Simulation summary

According to GGA-PBEsol, PbGe3Si14C2 (space group Pm) has a volume per atom of 19.3 Å³ per atom.
According to r²SCAN, Ti4WN5 (space group I4/mmm) has a volume per atom of 9.7 Å³ per atom.
At the GGA-PBEsol level, V3B4 (vanadium boride) (space group Immm) shows a volume per atom of 8.3 Å³ per atom. Experimentally, V3B4 (Immm) has a volume of 8.62 Å³/atom (295 K, diffraction).
At the GGA-PBEsol level, CrMn3Ni2 (space group Amm2) (at 8 GPa) shows a volume per atom of 10.1 Å³ per atom.
According to GGA-PBEsol, La4Al2O (space group I4/mmm) has a volume per atom of 27.4 Å³ per atom.
According to GGA-PBEsol, Sc8B2N2Se3S (space group C2/m) has a volume per atom of 15.8 Å³ per atom.
According to MACE-MPA-0 (machine-learned potential), BaAl4O7 (barium aluminum oxide) (space group C2/c) has a volume per atom of 14.3 Å³ per atom.
At the HSE level, La2Al2Pb3Ge (lanthanum aluminum lead germanide) (space group P3m1) (-0.8% uniaxial strain along [11-20]) shows a volume per atom of 28.3 Å³ per atom.
At the HSE06+D3(BJ) level, C6H5IN2 (space group P-1) shows a volume per atom of 13.3 Å³ per atom.
According to HSE, α-TeO2 (space group P41212) (+3% biaxial strain in the (001) plane) has a volume per atom of 16.0 Å³ per atom. Experimentally, unstrained TeO2 (P41212) has a volume of 14.70 Å³/atom (diffraction).
At the SevenNet-l3i5 (machine-learned potential) level, intermetallic AuAg4 (space group I4/m) shows a volume per atom of 18.1 Å³ per atom.
According to rVV10, TiZrTaSe6 (space group P3m1) (-1.5% biaxial strain in the (0001) plane) has a volume per atom of 23.2 Å³ per atom.
According to r²SCAN, HfVSb (hafnium vanadium antimonide) (space group I4/mmm) has a volume per atom of 19.2 Å³ per atom.
According to rev-vdW-DF2, GaInTeS (space group Cm) (Cm order with 50% unlike pairs) has a volume per atom of 28.8 Å³ per atom.
At the r2SCAN+D3(BJ) level, C7H7NO3S (space group P-1) shows a volume per atom of 9.7 Å³ per atom. Measurements on it find a volume of 10.10 Å³/atom (120 K, diffraction).
At the MACE-MPA-0 (machine-learned potential) level, MgAg2GeSe4 (space group Ama2) shows a volume per atom of 27.0 Å³ per atom.
According to r2SCAN+rVV10, Pt4Cd3Al (space group I4/mmm) has a volume per atom of 16.1 Å³ per atom.
According to r²SCAN, B2PAs (space group I-42d) has a volume per atom of 12.6 Å³ per atom.
According to PET-OMat-S (machine-learned potential), intermetallic Ba2MgAg3Sn4 (space group P-4m2) has a volume per atom of 28.0 Å³ per atom.
At the SevenNet-l3i5 (machine-learned potential) level, intermetallic ReFeAl (space group I4mm) (remark: doubtful: it relaxed to a cell whose proportions differ from the given one's by over 8%) shows a volume per atom of 12.8 Å³ per atom.
At the r2SCAN+D3(BJ) level, HfZrTiTe6 (space group Cm) (+2% uniaxial strain along [010]) shows a volume per atom of 29.8 Å³ per atom.
According to r²SCAN, PbBaNCl (space group Pmm2) has a volume per atom of 27.3 Å³ per atom.
At the r²SCAN level, BaO4 (barium oxide) (space group C2/c) shows a volume per atom of 14.0 Å³ per atom.
According to r²SCAN, Al6GaSb4As3 (space group R3m) has a volume per atom of 26.5 Å³ per atom.